When NbS (P-6m2) is measured, the volume is 15.55 Å³/atom (diffraction). We ran r2SCAN on NbS (P-6m2) and found that its average volume per atom is 15.6 Å^3/atom.
When magnesium titanium nitride (MgTi$_5$N$_6$) (C2/m) is calculated with r2SCAN, the average volume per atom is 9.5 Å^3/atom.
When bismuth cadmium hafnium oxide (Bi$_2$CdHfO$_6$) (R3) is calculated with r2SCAN, the average volume per atom is 14.7 Å^3/atom.
In the lab, Zr3Ir (I-42m) shows a volume of 20.59 Å³/atom (diffraction). We ran r2SCAN+rVV10 on the Zr-Ir compound Zr$_3$Ir (I$\bar{4}$2m) and found that its average volume per atom is 20.6 Å^3/atom.
When cubic zirconium monoboride is calculated with r2SCAN+rVV10, the average volume per atom is 14.8 Å^3/atom.
As measured, YAl2Si2 (P-3m1) has a volume of 20.06 Å³/atom (diffraction). When yttrium aluminum silicide (YAl$_2$Si$_2$) (P$\bar{3}$m1) is calculated with r2SCAN+rVV10, the average volume per atom is 19.9 Å^3/atom.
We ran r2SCAN on lanthanum indium aluminum hydride (La$_2$InAlH$_{12}$) (R$\bar{3}$) and found that its average volume per atom is 10.2 Å^3/atom.
When Ge(NH3)Br2 (Cm) is calculated with r2SCAN+D4, the average volume per atom is 18.7 Å^3/atom.
When Li$_2$GeI$_4$ (Cmcm) (spin polarization neglected) is calculated with r2SCAN, the average volume per atom is 32.4 Å^3/atom.
Experiment gives KSCN (Pbcm) a volume of 20.93 Å³/atom (diffraction). We ran r2SCAN on KSCN (Cm) and found that its average volume per atom is 24.7 Å^3/atom.
When strontium platinum iodide (SrPtI$_6$) (C2/c) is calculated with r2SCAN+rVV10, the average volume per atom is 37.1 Å^3/atom.
We ran r2SCAN+rVV10 on Ti$_2$HgSi$_2$N$_5$ (P$\bar{3}$m1) and found that its average volume per atom is 11.5 Å^3/atom.
We ran r2SCAN on the Li-Cu-Al compound Li$_2$CuAl (F$\bar{4}$3m) and found that its average volume per atom is 13.6 Å^3/atom.
We ran r2SCAN on Hf2CAs (P63/mmc) and found that its average volume per atom is 15.8 Å^3/atom.
We ran r2SCAN on PbBi (P4/mmm) and found that its average volume per atom is 32.1 Å^3/atom.
When YBS$_3$ (R32) is calculated with r2SCAN+rVV10, the average volume per atom is 22.2 Å^3/atom.